Computed values

DFT-r2SCAN run on MgSTe₄Zn₄ (I4̄) finished: lattice parameter along the a axis = 9.534 Å, cell length c = 6.035 Å, crystallographic density Dx = 5.014 g/cc, mean nearest-neighbor separation = 2.524 Å
SCAN run on MgPb2SnSe4 (P2/m) finished: E_f = -0.7 eV atom⁻¹
BLYP run on Mo₂Ni₆Ru₃W (C2/m) (remark: doubtful: it includes the strain energy of another functional's geometry) finished: mixing enthalpy with respect to P4/mmm WRuNi₂ and P4/mmm MoRuNi₂ = -0.607 meV per atom
DFT-r2SCAN run on Ge₂La₆SSe₃ (C2) finished: DOS within ~0.4 eV of EF = 0.353 states/eV per atom, highest zone-center phonon frequency of the computed cell = 214.3 cm⁻¹, mixing enthalpy with respect to Immm La₃GeSe₂ and Immm La₃GeS₂ = 2.719 meV per atom
DFT-HSE06 run on Zr2GeN (P63/mmc) finished: volume = 16 Å3/atom
DFT-PBEsol run on hexagonal LiO (P63/mmc), -0.8% biaxial strain in the (0001) plane (remark: without LO-TO splitting) finished: top zone-centre optical mode = 829 cm⁻¹ [experiment: unstrained LiO (P63/mmc): highest zone-centre phonon = 790 cm⁻¹ (powder, Raman)]
DFT-r2SCAN run on Sc2InN3 (P-3m1), +1% uniaxial strain along [0001] finished: strain energy per atom = 1.249 meV per atom, uniaxial stress (+ tensile, − compressive) = 3.671 GPa
DFT (LDA) run on SSeTe₂Ti₂ (P3m1) finished: volume = 22 Å3/atom